tetragonal CoNi$_3$Si$_8$ (space group P4/mmm), under biaxial strain of -1% in the (001) plane | PBE | cell volume per atom 13.1 A^3/atom
tetragonal LaMn$_2$Si$_2$ (space group I4/mmm), under biaxial strain of -1.5% in the (001) plane | PET-OMat-S (machine-learned potential) | cell volume per atom 16.8 A^3/atom [experimental value: unstrained LaMn2Si2 (I4/mmm): volume = 18.03 Å³/atom (diffraction)]
Cd2SeTe (space group R-3m), -2.4% biaxial strain in the (0001) plane | PBEsol | cell volume per atom 24.1 A^3/atom
orthorhombic WMoN$_2$ (space group Imm2) | PBE | cell volume per atom 10.3 A^3/atom
CdI2-type MgI$_2$ (space group P-3m1), under biaxial strain of -2% in the (0001) plane | LDA | cell volume per atom 30.7 A^3/atom [experimental value: unstrained MgI2 (P-3m1): volume = 34.18 Å³/atom (150 K, diffraction)]
pyrochlore Lu2Ti2O7 (space group Fd-3m) | PBEsol | cell volume per atom 11.3 A^3/atom
cubic Rb$_2$SnBr$_6$, under biaxial strain of -1.5% in the (110) plane | r2SCAN | cell volume per atom 33.8 A^3/atom
trigonal Pb$_3$SSe$_2$ (space group P-3m1) | PBE | cell volume per atom 28.9 A^3/atom
orthorhombic TiAl$_2$ (space group Cmmm), [001] axis strained uniaxially by +0.75% | PBEsol | cell volume per atom 15.6 A^3/atom [experimental value: unstrained TiAl2 (Cmmm): volume = 16.09 Å³/atom (diffraction)]
ZrPtSi (space group P4222) | PET-OMAD-S (machine-learned potential) | cell volume per atom 18.9 A^3/atom [experimental value: ZrPtSi (Pnma): volume = 16.17 Å³/atom (295 K, diffraction)]
Er2Ni21B6 (space group Fm-3m) | PBE | cell volume per atom 10.4 A^3/atom
tetragonal CdTeMoO$_6$ (space group P-42$_1$m), under biaxial strain of -4.5% in the (001) plane | rev-vdW-DF2 | cell volume per atom 13.4 A^3/atom [experimental value: unstrained CdTeMoO6 (P-421m): volume = 14.05 Å³/atom (diffraction)]
cubic Ca$_3$VO$_4$ (space group Pm-3m) | revPBE | cell volume per atom 13.4 A^3/atom
hexagonal close-packed Ru | PET-OMAD-S (machine-learned potential) | cell volume per atom 13.3 A^3/atom [experimental value: volume = 13.55 Å³/atom (diffraction)]
Sc3GaGe (space group Pm-3m) | PBE | cell volume per atom 25.2 A^3/atom
cubic MgZn$_3$Se$_4$ (space group Pm-3m) | PBEsol | cell volume per atom 18.7 A^3/atom